{"compound": "Hf4CoIr3Sb4", "space_group": "P-43m, cubic", "method": "MACE-MPA-0 (machine-learned potential)", "polycrystalline longitudinal elastic wave velocity vl [km/s]": 4.539, "polycrystalline transverse sound velocity [km/s]": 2.377, "Debye characteristic temperature from elastic data [K]": 289.2}
{"compound": "In5AlP4As2", "space_group": "P3m1, trigonal", "system": "(0001) in-plane biaxial strain of -1%", "method": "GFN1-xTB (tight binding)", "strain energy [meV/atom]": 1.900, "mean in-plane stress (negative in compression) [GPa]": -1.193}
{"compound": "TaC", "space_group": "P63/mmc", "system": "started as wurtzite", "method": "MACE-MPA-0 (machine-learned potential)", "volume [A^3/atom]": 13.1, "experiment": "TaC (Fm-3m): volume 11.04 Å³/atom (diffraction)"}
{"compound": "SnSi7C8", "space_group": "Pm, monoclinic", "method": "r²SCAN", "effective mass of electrons [m0]": 0.35}
{"compound": "ZnSe (zinc selenide)", "space_group": "Fm-3m, cubic", "method": "PBE+D3(BJ)", "computed energy band gap [eV]": 0.00, "experiment": "ZnSe (F-43m): band gap 2.8 eV (0 K)"}
{"compound": "BaZrIn3Sn3", "space_group": "P4mm, tetragonal", "method": "DFT-LDA", "electronic DOS in a window of about ±0.2 eV centered on the Fermi energy [states/eV per atom]": 0.614}
{"compound": "Zr5CuPb3", "space_group": "P63/mcm, hexagonal", "system": "+1% biaxial strain in (10-10), no Poisson relaxation", "method": "GGA-PBE", "electronic DOS in a window of about ±0.4 eV centered on the Fermi energy [states/eV per atom]": 0.808, "strain energy [meV/atom]": 3.270, "mean in-plane stress (negative in compression) [GPa]": 2.292}
{"compound": "Ga2AlN3", "space_group": "P3m1, trigonal", "system": "+3% biaxial strain in (0001), no Poisson relaxation", "method": "r²SCAN", "effective mass of electrons [m0]": 0.19}